Computed values

| formula | space group | system | theory | result | experiment |
|---|---|---|---|---|---|
| cubic ZnMn2Se4 | Fd-3m, #227 | +1.5% axial strain in the [001] direction | PW91 | mean density of states in a window of roughly ±0.4 eV centred on EF 0.410 states/eV per atom; spin polarization near EF 62.07 %; max. atomic spin moment ms 3.764 μB | - |
| monoclinic ordered In2S1.5Te1.5 | C2/m, #12 | fixed Sb4S3Te3 cell | PBE+D3(BJ) | computed Eg 0.0 eV | - |
| rhombohedral InGaO3 | R3c, #161 | - | DFT (PBEsol) | frequency of the lowest Γ-point optical mode (negative values denote imaginary frequencies) 133.7 1/cm; one-third of the trace of the high-frequency dielectric tensor 4.782; static refractive index n(0) averaged over directions 2.187 | - |
| tetragonal barium yttrium tantalate | P4/mmm, #123 | -2% axial strain in the [110] direction | HSE06@PBE | computed minimum direct energy gap 4.293 eV | unstrained Ba2YTaO6 (Fm-3m): band gap 4.6 eV (powder, diffuse reflectance) |
| orthorhombic CSiO4 | Cmmm, #65 | - | HSE03 | computed Eg 3.0 eV | - |
| monoclinic ordered Sn0.75Ge0.25O | Cm, #8 | - | PBE0 | computed Eg 1.6 eV | - |
| rhombohedral ordered Sn0.2Ge0.8S0.4Se0.6 | R3m, #160 | -1% (10-10) biaxial strain | DFT (LDA) | strain energy 0.688 meV atom⁻¹; average in-plane stress (σxx + σyy)/2 (tensile > 0) -0.339 GPa | - |
| hexagonal AlB2N3 | P63/mmc, #194 | under 6 GPa pressure | PBE+D3(BJ) | relative volume variation -12.76 % | - |
| InTe | - | sheet, +2% biaxial strain in its plane | MACE-MPA-0 (machine-learned potential) | strain energy 5.260 meV atom⁻¹; mean normal membrane stress (tension positive) 0.964 N/m | - |
| monoclinic AgCu5Sn2 | Pm, #6 | - | DFT (PBEsol) | average volume per atom 15 Å³ per atom | - |
| hexagonal SiGa | P63/mmc, #194 | - | DFT (LDA) | formation energy per atom 0.3 eV atom⁻¹ | - |
| fcc aluminum | - | - | DFT (PBEsol) | mean density of states in a window of roughly ±0.2 eV centred on EF 0.391 states/eV per atom; Fermi velocity averaged over the Fermi surface 14.98 10⁵ m/s; isotropic shear modulus μ (Hill approximation) 34.35 GPa; Young's modulus E in the Hill approximation 90.57 GPa; c11 121.6 GPa; c12 63.74 GPa | shear modulus 25 GPa (fcc, 298 K), Young's modulus 68.9 GPa (fcc), C11 108.2 GPa (fcc, single crystal, 298 K), C12 62.2 GPa (single crystal, 293 K, isothermal) |
| hexagonal AlBNP | P-6m2, #187 | - | PBE+D3(BJ) | K0 87 GPa | - |
| Cu2MnTiTe4 | I-42m | at 4 GPa | DFT (PBEsol) | net magnetic moment μ 0.6 Bohr magnetons per atom | - |
| trigonal ordered In0.5Ga0.5Se0.75Te0.25 | P3m1, #156 | - | hybrid DFT (HSE06) | computed minimum direct energy gap 0.786 eV | - |
| Ba2BiTaO6 | P4/mmm | at 16 GPa | revPBE | mean density of states in a window of roughly ±0.2 eV centred on EF 0.118 states/eV per atom | - |